Computed values

When MgY$_{2}$Ag (space group Fm-3m) is calculated with HSE, the computed E$_{gap}$ is 0.0 eV.

When TiRu$_{2}$Ni (space group P4/mmm) (using the WRu$_{2}$Ni cell parameters) is calculated with GGA-PBEsol, the magnetic moment per atom is 0.0 μB per atom.

When V$_{5}$Pt$_{3}$ (space group P-4m2) is calculated with PET-MAD-S 1.6 (machine-learned potential), the G$_{VRH}$ is 69.14 GPa, the Young's modulus E in the Hill approximation is 188.0 GPa, the C$_{11}$ is 387.9 GPa, the C$_{12}$ is 126.1 GPa, the C$_{13}$ is 149.6 GPa and the C$_{33}$ is 381.3 GPa.

When Fe$_{3}$Ge (space group Pm-3m) (uniaxial strain ∥ [001]: +2%) is calculated with r²SCAN, the electronic DOS in a window of about ±0.2 eV centered on the Fermi energy is 0.394 states/eV per atom, the average Fermi velocity is 5.327 10⁵ m/s, the spin polarisation near the Fermi level is 7.09 % and the maximum local spin moment is 2.723 μ_B. Measurements on unstrained Fe3Ge (Pm-3m) find an ordered moment of 2.2 μB (for Fe, by magnetisation measurements).

When rh-In$_{2}$O$_{3}$ (+2.25% [0001]/[1-100] shear strain) is calculated with HSE, the average nearest-neighbor distance ⟨d$_{NN}$⟩ is 2.123 Å, the d$_{min}$(O–first shell) is 2.119 Å and the largest O–ligand distance in the first coordination shell is 2.280 Å.

When Ge$_{5}$SiC$_{4}$ (space group Imm2) is calculated with r²SCAN, the heat of formation is 0.9 eV atom⁻¹.

We ran r²SCAN on Ir$_{4}$Ru$_{5}$ (space group I4/mmm) and found that its electronic DOS in a window of about ±0.2 eV centered on the Fermi energy is 0.966 states/eV per atom.

We ran GGA-PBEsol on MgLa2Li3Al4 (space group P-4m2) (on the lattice of MgLa2Zn3Al4) and found that its electronic DOS in a window of about ±0.2 eV centered on the Fermi energy is 0.919 states/eV per atom.

We ran r²SCAN on TiVS$_{3}$Se (space group Pm) and found that its computed E$_{gap}$ is 0.0 eV.

We ran optB88-vdW on zinc-blende IrN and found that its atomic volume is 13 Å³/atom.

When ZnAlNO (space group Pmc2$_{1}$) is calculated with TASK, the m$_{e}$* is 0.30 m0.

We ran r²SCAN on In$_{3}$Ga$_{2}$Sb$_{5}$ (space group I-4m2) and found that its lattice constant a is 4.517 Å, its lattice constant c is 32.00 Å, its ρ is 5.559 g/cm^3, its average nearest-neighbor distance ⟨d$_{NN}$⟩ is 2.744 Å, its d$_{min}$(In–first shell) is 2.815 Å and its largest In–ligand distance in the first coordination shell is 2.821 Å.

We ran PET-OMat-S (machine-learned potential) on hcp Mg (space group P63/mmc) and found that its atomic volume is 23 Å³/atom. Experimentally, it has a volume of 23.79 Å³/atom (diffraction).

When CuNb (space group Pm-3m) (using the CuHf cell parameters) is calculated with GGA-PBEsol, the bulk modulus K is 117 GPa.

We ran MACE-MPA-0 (machine-learned potential) on CoTi$_{2}$Cu$_{2}$ (space group P-3m1) (remark: without LO-TO splitting) and found that its highest optical phonon frequency at Γ is 238 cm⁻¹.

We ran SevenNet-l3i5 (machine-learned potential) on Pd7Al (space group I4/mmm) (remark: without LO-TO splitting) and found that its highest optical phonon frequency at Γ is 219 cm⁻¹.

We ran MACE-MPA-0 (machine-learned potential) on Ir$_{4}$Cu$_{5}$Al$_{3}$ (space group P3m1) and found that its atomic volume is 13 Å³/atom.

When K$_{2}$SrSb$_{2}$O$_{7}$ (space group I4/mmm) is calculated with GGA-PBEsol (remark: doubtful), the static relative permittivity is 14.

When Au2CuIn (space group Pmmn) is calculated with HSE, the electronic DOS in a window of about ±0.2 eV centered on the Fermi energy is 0.272 states/eV per atom.

When Tl$_{2}$S (space group P-3m1) is calculated with rMS-RPBEl, the atomic volume is 35 Å³/atom. As measured, Tl2S (P-3m1) has a volume of 28.71 Å³/atom (diffraction).

When LaRuFeSi$_{2}$ (space group I-4m2) is calculated with GGA-PBEsol, the bulk modulus K is 131 GPa.

When PdCu$_{4}$ (space group C2/m) is calculated with r²SCAN, the atomic volume is 12 Å³/atom. In the lab, PdCu4 (P42/m) shows a volume of 12.44 Å³/atom (diffraction).

When Ta4ZnSnC2 (space group P-6m2) is calculated with mBEEF (remark: doubtful: it includes the strain energy of another functional's geometry), the heat of formation is -0.3 eV atom⁻¹.

When ZrGe2S3Se3 (space group Cm) is calculated with HSE06+D3(BJ), the computed E$_{gap}$ is 0.0 eV.